First-principles data

When the Gd-Al compound Gd3Al2 [P42/mnm, No. 136] is calculated with r2SCAN, the site moments (Al) is -0.05 μB.

We ran r2SCAN+U on Na2MnGeF6 [R3, No. 146] and found that its mean Bader charge (Na) is 0.90 e, its mean Bader charge (Mn) is 1.64 e, its mean Bader charge (Ge) is 1.55 e and its mean Bader charge (F) is -0.83 e.

When Na2Sr3CeS6 [C2/m] is calculated with r2SCAN+rVV10, the hole mass (at 3° from a) is 1.9 m_e, the hole mass (along b) is 3.2 m_e and the hole mass (at 3° from the normal to the ab plane) is 4.7 m_e.

When the Hf-Pd-Sn compound HfPd8Sn2 [C2/m, No. 12] is calculated with r2SCAN, the resistivity times mean free path along worst axis is 23.7 ×10⁻¹⁶ Ω m².

When the Ti-Ni-Al compound Ti4NiAl11 [P4mm, No. 99] is calculated with r2SCAN, the field gradient Vzz (Ni) is 4.80 ×10²¹ V/m², the field gradient's asymmetry (Ni) is 0.00, the quadrupole coupling size (Ni) is 18.8 MHz and the highest NQR line (Ni) is 9.39 MHz.

When the Mg-Ir-Sn compound Mg5Ir6Sn [Cmmm, No. 65] is calculated with r2SCAN, the states at the Fermi level is 0.36 per eV per atom.

When NaNpO3 [Cc] is calculated with r2SCAN+U, the volume is 14 Å³/atom.

When the V-Ru compound V5Ru2 [C2/m, No. 12] is calculated with r2SCAN (remark: metallic, and in good metals electrons carry most of the heat), the bulk over shear modulus is 2.27, the longitudinal sound speed is 6.87 km/s, the transverse sound speed is 3.62 km/s, the mean sound speed is 4.05 km/s, the Debye temperature is 511 K and the minimum lattice thermal conductivity is 1.4 W/(m K).

When the Ti-Co-Cu compound Ti4Co3Cu [Pmmm, No. 47] is calculated with r2SCAN, the interband ε2 (3 eV) is 24 and the interband ε2 (5 eV) is 8.9.

We ran r2SCAN+U on BaCaMoF7 (barium calcium molybdenum fluoride) [P21/c, No. 14] and found that its hole mass (at 5° from the normal to the ab plane) is 43 m_e.

We ran HSE06 on AST zeolite SiO2 [Fm-3m] and found that its theoretical least direct gap is 7.28 eV and its theoretical band gap with spin-orbit coupling is 7.28 eV. Experiment gives SiO2 (P42/mnm) an optical gap of 8.75 eV (single crystal, 290 K, optical absorption threshold). Experiment gives SiO2 (hexagonal, P3121) a band gap of 8.9 eV (direct).

We ran r2SCAN on Ba2Pd6SnSb (barium palladium tin antimonide) [C2/m, No. 12] and found that its field gradient Vzz (Ba) is 4.36 ×10²¹ V/m², its field gradient's asymmetry (Ba) is 0.31, its quadrupole coupling size (Ba) is 24.9 MHz, its highest NQR line (Ba) is 12.6 MHz, its field gradient Vzz (Sn) is -19.3 ×10²¹ V/m² and its field gradient's asymmetry (Sn) is 0.53.